Computed values

1. ZnWN2 (P63mc), temperature: 300: Boltzmann equation in PET-MAD, on a structure that the potential relaxed and DFT didn't mean lattice thermal conductivity at 300 K by the Boltzmann equation in a learned potential 40.93 W/(m K), lattice thermal conductivity in its best direction at 300 K by the Boltzmann equation in a learned potential 53.05 W/(m K), lattice thermal conductivity in its worst direction at 300 K by the Boltzmann equation in a learned potential 16.69 W/(m K), ratio of the best direction's lattice thermal conductivity to the worst's at 300 K by the Boltzmann equation in a learned potential 3.18, mean lattice thermal conductivity with one isotope of each element at 300 K by the Boltzmann equation in a learned potential 44.06 W/(m K), mean width of the phonons, as a share of their frequency, at 300 K by the Boltzmann equation in a learned potential 0.72 %
2. cubic nickel(II) sulfide (Fm-3m, cubic): r2SCAN mean linear thermal expansion at 300 K in the full quasi-harmonic approximation by r2SCAN 13.7 10⁻⁶/K, share of the positive part of the expansion at 300 K that modes with a negative Grüneisen parameter cancel, by r2SCAN 0.00 %, estimated high-temperature thermal pressure coefficient by r2SCAN 4.39 MPa/K; vs observed: NiS (R3m): linear thermal expansion coefficient = 14.5 10⁻⁶/K (295 K)
3. Ba3Sc2S6 (R-3c), temperature: 300: HSE06 lattice thermal conductivity along c at 300 K by the Boltzmann equation in HSE06 3.10 W/(m K)
4. tetragonal CaRe2Ge2 (I4/mmm, tetragonal): r2SCAN calculated band gap 0.0 eV
5. rhombohedral HfSe (R-3m, rhombohedral): rev-vdW-DF2 energy of formation -0.8 eV/atom
6. K5InSe4 (P21/m): r²SCAN+rVV10 energy of formation -1.3 eV/atom
7. rhombohedral Ge2SeS (R3m, rhombohedral): G0W0 from r²SCAN (with r²SCAN's spin-orbit coupling added) calculated least direct gap by G0W0 with spin-orbit coupling 0.69 eV, calculated excess of the least direct gap over the band gap by G0W0 with spin-orbit coupling 0.11 eV
8. tetragonal TlAgGeTe3 (P4/mcc, tetragonal): HSE06 calculated band gap 0.9 eV